Computed values

At the PBE level, ordered Si$_{0.5}$Ge$_{0.5}$ (space group P2$_{1}$/m) (ε$_{biax}$ = +2.4% in the (001) plane, all other strains zero) (remark: doubtful: the gap is so narrow that the bands may be inverted) shows a reciprocal of the direction-averaged inverse hole effective mass of 0.101 m_0.

At the PBE level, LaOs2Si2 (space group I4/mmm) shows a unit-cell parameter a of 4.239 Å, a c-axis lattice parameter of 10.04 Å, a mass density of 10.59 g cm⁻³ and a mean NN distance of 2.586 Å. Experiment gives LaOs2Si2 (I4/mmm) a = 4.199 Å.

According to SCAN, YbScSi$_{2}$ (space group Amm2) has a density of states N(E) averaged over approximately E$_{F}$ ± 0.2 eV of 0.540 states/eV per atom and a mean Fermi velocity ⟨v$_{F}$⟩ of 3.636 10⁵ m/s.

According to MACE-MPA-0 (machine-learned potential), Pb$_{2}$HgB$_{2}$O$_{6}$ (space group R$\bar{3}$m) has an elastic stiffness coefficient c$_{44}$ of 6.17 GPa, a Hill-averaged Poisson ratio of 0.450, a longitudinal sound velocity v$_{l}$ (polycrystalline) of 3.576 km/s, a shear sound speed (polycrystalline) of 1.083 km/s and a Debye temperature Θ$_{D}$ from the average sound velocity of 152.2 K.

According to EAM (force field), W$_{4}$Mo$_{3}$ (space group Fmm2) (+2% [010] uniaxial strain) has an elastic strain energy of 7.122 meV/atom and an applied uniaxial stress (σ > 0 for tension) of 7.239 GPa.

According to LDA, CdGeP$_{2}$ (space group R3m) (under biaxial strain of -3% in the (0001) plane) has an average volume per atom of 21.4 Å3/atom. Experimentally, unstrained CdGeP2 (I-42d) has a volume of 22.15 Å³/atom (diffraction).

According to SevenNet-l3i5 (machine-learned potential), Pb$_{2}$TiNbO$_{6}$ (space group P4/mmm) (remark: without LO-TO splitting) has a highest Γ-point phonon frequency of 547 cm^-1.

According to PET-OMat-S (machine-learned potential), InGaAlSb$_{3}$ (space group P3m1) has a ΔE$_{f}$ of -0.11 eV per atom.

According to PBE, ordered Mg$_{0.5}$Cd$_{0.5}$HfO$_{3}$ (space group R3) (shear strain of +3.38% between the [0001] and [11$\bar{2}$0] directions) has an elastic strain energy of 1.953 meV/atom and a shear stress τ of 1.441 GPa.

According to r2SCAN, a 2D form of CrAsS$_{4}$ (ε$_{biax}$ = +0.75% in plane) (remark: not the ground state) has a net magnetic moment μ of 0.50 Bohr magnetons per atom.

At the PET-OMat-S (machine-learned potential) level, Co$_{3}$Cu$_{2}$ (space group P3m1) (under biaxial strain of +1% in the (0001) plane) shows an elastic strain energy of 2.417 meV/atom and a direction-averaged in-plane stress σ$_{ip}$ (positive for tension) of 3.357 GPa.

At the PBE level, NbAs (space group P$\bar{6}$m2) shows a density of states N(E) averaged over approximately E$_{F}$ ± 0.2 eV of 0.217 states/eV per atom.

According to PBEsol, PbSiC$_{2}$ (space group P3m1) (constrained to the SnSiC$_{2}$ lattice) (remark: doubtful) has a total (electronic + ionic) dielectric constant of 13.7.

At the LDA level, NbTiV$_{2}$O$_{8}$ (space group Imm2) shows an average volume per atom of 10.1 Å3/atom.

At the PBEsol level, Al2AsSb (space group P3m1) (remark: without LO-TO splitting) shows a highest Γ-point phonon frequency of 354 cm^-1.

At the r2SCAN level, ordered Cd$_{0.5}$Zn$_{0.5}$S (space group P3m1) (under biaxial strain of -1.5% in the (0001) plane) (remark: without LO-TO splitting) shows a highest Γ-point phonon frequency of 347 cm^-1.

According to BLYP+U, MnTe (space group Cmc21) has a calculated band gap E$_{g}$ of 2.20 eV. In experiments on MnTe (P63/mmc), the band gap is 1.3 eV (approximate).

At the r2SCAN level, ordered Sn$_{1.5}$Ge$_{1.5}$N$_{4}$ (space group R$\bar{3}$m) (remark: doubtful) shows a c-axis lattice parameter of 14.94 Å.

According to PBEsol, MgSnN$_{2}$ (space group R$\bar{3}$m) has a Debye temperature Θ$_{D}$ from the average sound velocity of 650.3 K.

At the LDA level, ordered MoSe$_{0.5}$Te$_{1.5}$ (space group P$\bar{3}$m1) (P$\bar{3}$m1 ordered phase, 20% dissimilar pairs) (remark: doubtful: it includes the strain energy of another functional's geometry) shows a ΔE$_{f}$ of -0.37 eV per atom.

At the PET-OMat-S (machine-learned potential) level, ordered CoGe$_{0.25}$Si$_{0.75}$ (space group Pm) shows a lowest ω$_{opt}$(Γ) (< 0 if imaginary) of 146.4 cm^-1.

According to rSCAN, SrCaPI (space group Pmm2) has an electron effective mass m* of 0.35 m_0.

At the HSE06 level, ordered Hf$_{0.25}$Ti$_{0.75}$O$_{2}$ (space group C2/m) (shear strain of +3.6% between the [001] and [010] directions) shows a calculated band gap E$_{g}$ of 3.40 eV.

At the PBE+D3 level, ordered GaP$_{0.2}$Sb$_{0.8}$ (space group R3m) (constrained to the In$_{5}$PSb$_{4}$ lattice) (remark: doubtful) shows a density of states N(E) averaged over approximately E$_{F}$ ± 0.2 eV of 0.095 states/eV per atom.

At the LDA level, VC (space group P63/mmc) (started as wurtzite) shows a ΔE$_{f}$ of -0.38 eV per atom. Measurements on VC (cubic face-centered, Fm-3m) find a formation enthalpy of -24.1 kcal/mol.

According to SevenNet-0 (machine-learned potential), ordered Ge$_{0.5}$Si$_{0.5}$O$_{2}$ (space group Cmmm) (shear strain of +4.5% between the [010] and [100] directions) has an elastic strain energy of 4.422 meV/atom and a shear stress τ of 3.601 GPa.

According to SCAN, ZrTi3Si2Ge2 (space group Pmm2) has a density of states N(E) averaged over approximately E$_{F}$ ± 0.2 eV of 0.442 states/eV per atom.

At the PBEsol level, B2 PdTi shows a density of states N(E) averaged over approximately E$_{F}$ ± 0.2 eV of 1.514 states/eV per atom and a mean Fermi velocity ⟨v$_{F}$⟩ of 3.675 10⁵ m/s.

At the PET-MAD-S 1.6+D3(BJ) (machine-learned potential) level, ordered Mg$_{0.8}$Hg$_{0.2}$Te (space group Imm2) shows a lowest ω$_{opt}$(Γ) (< 0 if imaginary) of 23.18 cm^-1.

According to PBEsol, ordered In$_{0.5}$Al$_{0.5}$P (space group P$\bar{4}$m2) (-1% [001] uniaxial strain) has a unit-cell parameter a of 4.022 Å, a c-axis lattice parameter of 5.605 Å, a mass density of 3.732 g cm⁻³, a mean NN distance of 2.418 Å, a distance from phosphorus to the closest atom in its first coordination shell of 2.384 Å and a longest center-to-vertex distance in the P coordination polyhedron of 2.522 Å.

According to PET-OMat-S (machine-learned potential), VO$_{2}$ (space group Pmc2$_{1}$) (under biaxial strain of +4.5% in the (001) plane) (remark: not the ground state) has an average volume per atom of 11.6 Å3/atom. Measurements on unstrained VO2 (P21/c) find a volume of 9.79 Å³/atom (diffraction).

According to rev-vdW-DF2, B$_{2}$NAs (space group P$\bar{6}$m2) has an average volume per atom of 13.5 Å3/atom.